Q: What does DFT (LDA) give for BiCuOTe(100) surface (P4/nmm) (6.0 Å film)?
A: The theoretical band-gap energy is 0.00 eV.
Measurements on bulk BiCuOTe (P4/nmm) find a band gap of 0.4 eV (optical measurement).